Computed values

Compound; Symmetry; Case; Method; Remark; Result; experiment
orthorhombic AlN₂Y; Ima2; -; PBE; -; "ρ_calc 4.161 g cm⁻³; average nearest-neighbor distance ⟨d_NN⟩ 2.010 Å; cell parameter a 6.842 Å; b 6.943 Å; cell length c 9.672 Å"; -
NbTiV2Si4; Pmmm; -; PBE; -; DOS within ~0.2 eV of E_F 0.669 states/eV per atom; -
monoclinic NbO₅Ta; P2₁/m; -; PBE; -; ΔH_f -2.77 eV per atom; -
tetragonal AgCeCuGe₂; I4̄m2; (001) biaxial strain, ε = +0.5%; PBE; -; strain component in the direction normal to (001) -0.485 %; -
ZrSiGeO6; P2; -; TPSS; doubtful; hole effective mass m_h* harmonically averaged over directions 2.649 m_0; -
TaNb3Si3Ge; Pm; -; PET-MAD-S 1.6 (machine-learned potential); -; "modulus of rigidity (Hill average) 69.23 GPa; Young's modulus (Voigt–Reuss–Hill average) 182.4 GPa; Poisson's ratio (Voigt–Reuss–Hill average) 0.317; v_L (polycrystal) 5.749 km/s; transverse elastic wave velocity in the polycrystal 2.974 km/s; Θ_D (elastic) 390.5 K"; -
tetragonal Al₂CuNi; P4/mmm; -; SevenNet-0 (machine-learned potential); doubtful: it relaxed to a cell whose proportions differ from the given one's by over 8%; bulk modulus 151 GPa; -
rhombohedral Hf₄Si₅W; R3̄m; -; r2SCAN; doubtful; DOS within ~0.2 eV of E_F 0.211 states/eV per atom; -
hexagonal AgCs₅Te₃; P6̄2m; -; r2SCAN; without LO-TO splitting; top zone-centre optical mode 121 1/cm; -
tetragonal Cl₅KSn₂; I4/mcm; -; HSE06@PBE; -; calculated bandgap 3.83 eV; -
rhombohedral HgSc₂Se₂Te₂; R3m; -; PBE+D3(BJ); -; "ρ_calc 5.547 g cm⁻³; average nearest-neighbor distance ⟨d_NN⟩ 2.698 Å; cell parameter a 4.209 Å; cell length c 41.20 Å; average first-shell bond length around the Se site 2.675 Å"; -
orthorhombic AsGaInSb; Pmm2; -; MACE-MPA-0 (machine-learned potential); -; "modulus of rigidity (Hill average) 21.85 GPa; Young's modulus (Voigt–Reuss–Hill average) 56.80 GPa; Poisson's ratio (Voigt–Reuss–Hill average) 0.300; empirical Vickers hardness estimate 3.299 GPa; v_L (polycrystal) 3.794 km/s; transverse elastic wave velocity in the polycrystal 2.028 km/s"; -
moissanite-6H (CSi); -; initial space group P63mc; Vashishta (force field); -; average volume per atom 10.3 Å^3/atom; volume = 10.36 Å³/atom (6-layer polytype, diffraction)
trigonal MoN₂Ta; P3̄m1; -; PBE; -; DOS within ~0.2 eV of E_F 0.406 states/eV per atom; -
monoclinic FeO₁₀P₂V₂; P2₁/c; -; PBE+U; -; "cell parameter a 6.449 Å; b 7.478 Å; cell length c 7.434 Å; cell angle beta (conventional cell) 90.20 degrees"; -
ZrCuSiAs-type LaMnAsO; P4/nmm; at 4 GPa; SCAN; -; calculated direct gap E_g,dir 1.071 eV; LaMnAsO (P4/nmm) at ambient pressure: band gap = 1.0 eV (approximate)
tetragonal Fe₃Mn; P4/mmm; -; PET-OMat-S (machine-learned potential); -; average volume per atom 11.2 Å^3/atom; -
ThRh2Si2; I4/mmm; +1.2% biaxial strain in the (100) plane; PET-OMat-S (machine-learned potential); -; minimum optical phonon frequency ω_min at the Γ point (imaginary modes negative) 104.6 1/cm; -
trigonal AlAsGa₂P₂; P3m1; -3.6% biaxial strain parallel to (0001), zero out-of-plane strain; PBE; -; m_e* 0.35 m_0; -
rhombohedral CdFe₄Mn₂Pb; R3̄m; lattice parameters set to Mn₂Fe₄CdGe values; TPSS; -; magnetic moment per atom 1.54 μB/atom; -
orthorhombic CdFeIn₈; C222; applied [010]–[100] shear of +1.8%; WC; -; magnetic moment per atom 0.19 μB/atom; -
In2PAs; R3m; -2.4% biaxial strain in the (0001) plane; PBE; -; average volume per atom 27.0 Å^3/atom; -
B5P3As2; R3m; +1% biaxial strain in the (0001) plane; MACE-MPA-0 (machine-learned potential); -; "energy relative to the unstrained structure 2.890 meV/atom; mean in-plane stress (negative in compression) 3.635 GPa"; -
trigonal Ga₂SeTe; P3m1; -; LDA; without LO-TO splitting; top zone-centre optical mode 300 1/cm; -
rhombohedral As₃LuW; R3̄c; -; LDA; doubtful: it includes the strain energy of another functional's geometry; ΔH_f -0.18 eV per atom; -
orthorhombic F₂GeN₂Si; Cmmm; -; HSE06@PBE; -; calculated bandgap 2.76 eV; -
hcp Ru; P6₃/mmc; -; LDA; -; "DOS within ~0.2 eV of E_F 0.763 states/eV per atom; average Fermi velocity 7.047 10⁵ m/s"; -
orthorhombic AgPd₃; Cmmm; -; PBEsol; -; "DOS within ~0.2 eV of E_F 1.097 states/eV per atom; average Fermi velocity 3.387 10⁵ m/s"; -
trigonal Hf₃S₄Se₂; P3m1; -; optB86b-vdW; -; calculated direct gap E_g,dir 1.314 eV; -
tetragonal In₃PSb₂; I4/mmm; pressure: 3 GPa; PBE; -; DOS within ~0.2 eV of E_F 0.570 states/eV per atom; -
ScAlN2; P3m1; +3.6% uniaxial strain along [11-20]; HSE06; -; calculated direct gap E_g,dir 4.359 eV; -
tetragonal HfNbO₆Sr₂; P4/mmm; -; PBEsol; -; ΔH_f -3.19 eV per atom; -